compound & symmetry & system & theory & remark & result & observed \\
\hline
orthorhombic Ba$_5$SrTi$_4$O$_{14}$ & Amm2 & +0.5% uniaxial strain along [001] & DFT-PBEsol & - & V/N 13.9 Å^3/atom & - \\
monoclinic MgCu$_2$Cl$_6$ & C2/m & - & rVV10 & without LO-TO splitting & highest-frequency Γ mode without LO–TO splitting 331 cm^-1 & - \\
monoclinic SnPb$_7$Se$_4$Te$_4$ & Pm & - & N12 & doubtful: it includes the strain energy of another functional's geometry & formation energy -0.38 eV per atom & - \\
cubic NiCu & Pm-3m & - & DFT (LDA) & - & electronic density of states near the Fermi level (within about 0.2 eV) 1.778 states/eV per atom; average v$_F$ 1.738 10⁵ m/s; DOS spin polarization near E$_F$ -25.55 %; maximum local spin moment 0.120 μB & - \\
cubic V$_7$Ir & Im-3m & - & DFT (r2SCAN) & - & electronic density of states near the Fermi level (within about 0.2 eV) 1.178 states/eV per atom; G$_{VRH}$ 38.39 GPa; E$_{VRH}$ 109.0 GPa; elastic modulus C$_{11}$ 337.7 GPa; elastic modulus C$_{12}$ 168.7 GPa; elastic modulus C$_{44}$ 21.19 GPa & - \\
fcc titanium & - & - & DFT (LDA) & - & electronic density of states near the Fermi level (within about 0.2 eV) 1.577 states/eV per atom; average v$_F$ 3.791 10⁵ m/s; G$_{VRH}$ 33.43 GPa; E$_{VRH}$ 92.01 GPa; elastic modulus C$_{11}$ 143.1 GPa; elastic modulus C$_{12}$ 114.2 GPa & Ti (P63/mmc): shear modulus = 44.8 GPa (polycrystal, 298 K), Young's modulus = 103 GPa (in compression) \\
triclinic C$_4$H$_{20}$B$_4$Br$_2$N$_2$O$_6$ & P-1 & at 3 GPa & r²SCAN+D3(BJ) & - & a 4.775 Å; b lattice parameter 8.502 Å; unit cell dimension c 8.729 Å; crystal density 2.102 g/cc; average nearest-neighbor distance ⟨d$_{NN}$⟩ 1.156 Å; mean distance between the bromine site and the 3 closest atoms 2.255 Å & - \\
tetragonal carbon dioxide & P4$_2$/mnm & started as P41212 & MACE-MPA-0 (machine-learned potential) & doubtful: it includes the strain energy of another functional's geometry & structural energy difference relative to the Pa-3 form 1.44 meV/atom & - \\
GeBiSbTe4 & - & sheet, +1.2% biaxial strain in its plane & DFT-PBEsol & doubtful: the gap is so narrow that the bands may be inverted & CBM effective mass 0.09 m0 & - \\
tetragonal RbKBrI & P4/mmm & -1.6% biaxial strain in the (110) plane & DFT-PBEsol & - & frequency of the lowest Γ-point optical mode (negative values denote imaginary frequencies) 24.91 cm^-1; average high-frequency dielectric constant 2.792; orientationally averaged refractive index in the long-wavelength limit 1.671 & - \\
Sn4PbCdSe6 & C2/m & - & DFT-PBEsol & - & power reflection coefficient at 589 nm 59.89 %; refractive index at a wavelength of 589 nm 4.670; imaginary part of the refractive index at 589 nm 3.797; refractive index at a wavelength of 193 nm 1.226; imaginary part of the refractive index at 193 nm 1.595 & - \\
cubic Ag$_6$PO$_5$Br & F-43m & - & DFT (r2SCAN) & - & frequency of the lowest Γ-point optical mode (negative values denote imaginary frequencies) -35.41 cm^-1 & - \\
rhombohedral KLiNb$_2$S$_6$ & R3 & - & SevenNet-0 (machine-learned potential) & - & bulk modulus B$_0$ 20 GPa & - \\
cubic niobium dioxide & Pa-3 & - & DFT (r2SCAN) & - & electronic density of states near the Fermi level (within about 0.4 eV) 0.800 states/eV per atom & - \\
orthorhombic SiCl$_2$F$_3$I & Cmce & at 0.5 GPa & r²SCAN+D3(BJ)-ATM & - & V/N 21.8 Å^3/atom & - \\
orthorhombic RbTe & Pbam & - & DFT-PBEsol & - & hole effective mass (harmonic mean over directions) 0.549 m0 & - \\
tetragonal Au$_7$Cu & I4/mmm & - & DFT-PBEsol & - & G$_{VRH}$ 27.48 GPa; E$_{VRH}$ 78.33 GPa; elastic modulus C$_{11}$ 194.3 GPa; elastic modulus C$_{12}$ 163.2 GPa; elastic modulus C$_{13}$ 164.0 GPa; elastic modulus C$_{33}$ 196.1 GPa & - \\
tetragonal Sc$_3$IrZn$_2$ & I4/mmm & - & DFT (r2SCAN) & - & electronic density of states near the Fermi level (within about 0.4 eV) 0.533 states/eV per atom & - \\
tetragonal magnesium acetylide & P4$_2$/mnm & +1.6% biaxial strain in the (001) plane & hybrid DFT (HSE06) & - & V/N 13.0 Å^3/atom & - \\
IrCu & Pm-3m & - & HSEsol & - & net magnetization 0.57 μB per atom & - \\
L12 YPt3 & Pm-3m & - & LAK & - & electronic density of states near the Fermi level (within about 0.2 eV) 0.713 states/eV per atom & - \\
n = 2 Ruddlesden–Popper Sr$_3$Ti$_2$O$_7$ & - & -3% biaxial strain in the (110) plane & DFT-PBEsol & - & theoretical band gap 1.84 eV & unstrained Sr3Ti2O7 (I4/mmm): band gap = 3.14 eV (powder, UV-visible diffuse reflectance) \\
tetragonal Al$_2$PSb & I-42d & -1.6% uniaxial strain along [100] & PET-OMat-S (machine-learned potential) & - & V/N 24.9 Å^3/atom & - \\
tetragonal VCr$_5$Sn$_2$ & P-4m2 & - & TM & - & theoretical band gap 0.00 eV & - \\